Calculated properties

crystal & space group & case & theory & remark & result & experiment \\
\hline
Zn$_3$HfTi$_2$N$_6$ & #12 & - & r2SCAN & doubtful & harmonic average of the effective mass of holes over crystal directions 0.356 m₀ & - \\
ZrSSe & #62 & - & r2SCAN-L & doubtful: it includes the strain energy of another functional's geometry & heat of formation -1.6 eV/atom & - \\
Ta$_2$W$_3$Ge & #166 & - & MACE-MPA-0 (machine-learned potential) & without LO-TO splitting & highest-frequency Γ mode without LO–TO splitting 253 cm⁻¹ & - \\
Mg$_2$Sn$_2$P$_3$As & #5 & +1.5% (001) biaxial strain & PET-MAD-S 1.6 (machine-learned potential) & - & energy difference ΔE with respect to the unstrained lattice 3.006 meV atom⁻¹; average in-plane stress (tensile positive) 1.249 GPa & - \\
TlInCd2F4Cl2 & I4mm & - & r2SCAN+rVV10 & - & electron band mass 0.58 m₀ & - \\
HfSn$_5$Se$_{12}$ & #5 & - & r2SCAN & - & cell volume per atom 35 Å³ per atom & - \\
Sr2ScSbO6 & I4/m & -0.8% biaxial strain in the (110) plane & MACE-MPA-0 (machine-learned potential) & - & energy difference ΔE with respect to the unstrained lattice 1.729 meV atom⁻¹; average in-plane stress (tensile positive) -2.619 GPa & - \\
TaNbSi$_3$C$_5$ & #156 & under 1.5 GPa pressure & PET-OMat-S (machine-learned potential) & - & cell volume per atom 12 Å³ per atom & - \\
skippenite (Bi2Se2Te) & R-3m & - & PET-OMat-S+D3(BJ) (machine-learned potential) & - & cell volume per atom 30 Å³ per atom & volume 29.43 Å³/atom (diffraction) \\
Nb2Ta2CN3 & P3m1 & on the lattice of Nb2Mo2CN3 & LDA & - & theoretical electronic band gap 0.0 eV & - \\
BaZnCd & #12 & cell parameters taken from BaZnIn & HISS & - & theoretical electronic band gap 0.0 eV & - \\
HfMoTiN$_3$ & #164 & - & PBEsol & - & heat of formation -1.3 eV/atom & - \\
NaAlS$_2$ & #164 & - & WC & - & electron band mass 0.45 m₀ & - \\
SiSe2 & P6322 & - & HSE06 & - & cell volume per atom 34 Å³ per atom & SiSe2 (Ibam): volume 28.28 Å³/atom (diffraction) \\
TiReSSe$_3$ & #156 & - & r2SCAN & doubtful: it includes the strain energy of another functional's geometry & heat of formation -0.7 eV/atom & - \\
CaYSi2 & Amm2 & - & r2SCAN & - & cell volume per atom 22 Å³ per atom & - \\